Simulation summary

Within DFT (PBE), the (010) surface of ordered Hf0.5Zr0.5Si (Pmc21) (5.3 Å thin film) is found to have a surface formation energy of 2.26 J m⁻². Within PET-OMat-S (machine-learned potential), the In_Pb defect in cotunnite (lead chloride) (substituted fraction x = 1/8) is found to have a ΔE_sub of 1.24 eV. Within DFT (PBEsol), Cu2ICl (P-4m2) is found to have a volume per atom of 22.3 A^3/atom. Within PBE+D3, InCu3O2 (R-3m) (remark: doubtful: it includes the strain energy of another functional's geometry) is found to have an E_f of -0.41 eV per atom. Within PW91, the (11-20) surface of ordered FeSe0.5Te0.5 (P-6m2) (3.9 Å thin film) is found to have a D(E) averaged from about 0.2 eV below to about 0.2 eV above EF of 1.420 states/eV per atom, a near-EF spin polarization of -28.97 % and a largest atomic spin magnetic moment of 2.179 Bohr magnetons. The (100) surface of NbNO (I41md) (7.8 Å thin film) was studied in SCAN (remark: doubtful: it includes the strain energy of another functional's geometry), where its surface formation energy equals 0.87 J m⁻². Within DFT (r2SCAN), ordered BaTe0.5Se0.5 (P4/mmm) is found to have a volume per atom of 40.5 A^3/atom. Within DFT (LDA), the (010) surface of Al2InGaTe3Se (Immm) (5.8 Å thin film) (remark: doubtful: it includes the strain energy of another functional's geometry) is found to have a surface formation energy of 0.29 J m⁻². Within hybrid DFT (HSE06), the (11-20) surface of GaAlAsSb (R3m) (10.5 Å thin film) is found to have an EA of 4.11 eV. Within MACE-MPA-0 (machine-learned potential), Ni5Cu (Cm) is found to have a θD from the mean sound velocity of 438.7 K. Within hybrid DFT (HSE06), the (100) surface of SiSn (Pmma) (16.6 Å film, hydrogen-capped) is found to have an ionization potential of 4.75 eV. A sheet of PbTiCl6 (R3) (2 layers) was studied in PBE+D3(BJ) (remark: doubtful), where its ionization potential equals 7.66 eV. Within DFT (PBE), the (110) surface of CaCl2 (Fm-3m) (7.0 Å film) is found to have an ionization potential of 5.98 eV. TaNbCS (Imm2) was studied in MACE-MPA-0 (machine-learned potential) (remark: without LO-TO splitting), where its highest optical phonon frequency at Γ equals 386 cm-1. BaSrTiVO6 (Pmmm) was studied in WC (remark: doubtful: the smearing may have much effect on the result), where its largest atomic spin magnetic moment equals 0.751 Bohr magnetons. The (11-20) surface of Hf2Zr2CN3 (R3m) (8.1 Å thin film) was studied in DFT (r2SCAN), where its electron work function equals 2.96 eV. A thin film exposing the (11-20) face of gallium antimonide (~8 Å thick, outermost Sb replaced by As) was studied in PBE+D4, where its EA equals 3.64 eV. The (001) surface of IrO2 (P42/mnm) (4.8 Å film) was studied in DFT (PBE), where its mean NN distance equals 1.913 Å, its distance between the top and bottom atomic planes of the slab equals 3.106 Å and its shortest interatomic distance equals 1.885 Å. Within PET-OMat-S (machine-learned potential), InAl2P2As (Imm2) (remark: without LO-TO splitting) is found to have a highest optical phonon frequency at Γ of 419 cm-1. Within DFT (PBEsol), Li4Ag2PbBi (R3m) is found to have a volume per atom of 18.6 A^3/atom. Within DFT (PBEsol), Ti3CrMo2N6 (P-6) is found to have a calculated band-gap energy of 0.00 eV. Within revPBE+D3(BJ), BaSiN2 (Cmce) is found to have a calculated band-gap energy of 3.02 eV. In experiments on it, the band gap is 4.1 eV (powder, diffuse reflectance). Within optB88-vdW, the (100) surface of tellurium (Cmmm) (6.8 Å thin film) (remark: doubtful) is found to have a D(E) averaged from about 0.2 eV below to about 0.2 eV above EF of 0.346 states/eV per atom. Within DFT (r2SCAN), the Sn_Si defect in C54 titanium disilicide (Fddd) (biaxial ε∥ = -3% on (010), 4.17% Sn) is found to have a D(E) averaged from about 0.4 eV below to about 0.4 eV above EF of 0.325 states/eV per atom. The Si_Al defect in CoAl3 (Pm-3m) (substituted fraction x = 1/24) was studied in PET-MAD-S 1.6 (machine-learned potential), where its ΔE_sub equals 0.52 eV. LaPtGe (I41md) was studied in DFT (PBE), where its D(E) averaged from about 0.2 eV below to about 0.2 eV above EF equals 0.629 states/eV per atom. Within TPSS, the (111) surface of cubic cesium zirconium iodide (20.0 Å thin film) is found to have a calculated band-gap energy of 1.95 eV. Within PET-OMat-S (machine-learned potential), thallium indium disulfide (I222) (remark: doubtful: the cell and its end members may not have kept one structure) is found to have a TlS–InS mixing energy (I4/mcm endmembers as reference) of 0.800 meV/atom. Within r2SCAN+D3(BJ), CrSiTe3 (R-3) is found to have a calculated band-gap energy of 0.61 eV. In experiments on CrSiTe3 (R-3), the band gap is 0.4 eV (layered rhombohedral R-3, single crystal, 300 K, UV-visible absorption). Within PET-MAD-S 1.6 (machine-learned potential), YScInN3 (I4mm) is found to have a lowest Γ-point phonon frequency excluding acoustic modes (imaginary reported as negative) of 120.4 cm-1. Within DFT (PBE), the (110) surface of PdNiGeSi (Pmm2) (9.4 Å thin film) is found to have a mean NN distance of 2.385 Å, a distance between the top and bottom atomic planes of the slab of 7.451 Å and a shortest interatomic distance of 2.290 Å. A thin film exposing the (001) face of Sr2MnO4 (≈12-Å-thick layer) was studied in DFT (r2SCAN) (remark: not the ground state), where its total magnetic moment per atom equals 0.43 μ_B/atom.